r2SCAN+SOC predicts that Lu substituting for Sc in ScIrRh6 [Fm-3m] (1 in 4) has a N(E) within ~0.4 eV of EF of 0.882 states/eV per atom.
HSE06 predicts that AgH₃NBr [P2₁/m] has a unit-cell edge length a of 4.413 Å, a unit-cell parameter b of 6.305 Å, a lattice parameter c of 6.869 Å, a density of 3.600 g/cm³, a mean distance to the closest neighbouring atom of 1.458 Å and an angle β between the conventional lattice vectors a and c of 98.63 °. In experiments on AgH3NBr (P21/m), a = 4.193, b = 5.873, c = 6.757 Å (100 K, X-ray diffraction, on the paper's own axes).
r2SCAN+rVV10+SOC predicts that substitutional lead on the gallium site (PbGa) in In₂GaSe₃ [C2/m] (1 in 6) (remark: doubtful: it includes the strain energy of another functional's geometry) has a substitution energy E_sub of 1.24 eV.
r2SCAN0 gives Be₂CuGaTe₄ [I4̄2m] a computed max. energy gap near EF of 2.446 eV and a computed ε(lowest unoccupied) − ε(highest occupied) of 2.446 eV.
r2SCAN+rVV10 gives MgRhCoSi [F4̄3m] (remark: doubtful: it includes the strain energy of another functional's geometry) a ΔEf of -0.49 eV atom⁻¹.
rev-vdW-DF2 gives ZrPt2Se4Te2 [P3m1] a N(E) within ~0.4 eV of EF of 0.280 states/eV per atom.
r2SCAN gives the (100) surface of KCuO2 [Cmcm] (4.5 Å film) a valence band maximum below the vacuum level of 3.45 eV.
HSE06 predicts that substitutional gold on the ruthenium site (AuRu) in Sc₂RuAgC [P4/mmm] (1 in 6) has a N(E) within ~0.4 eV of EF of 0.343 states/eV per atom.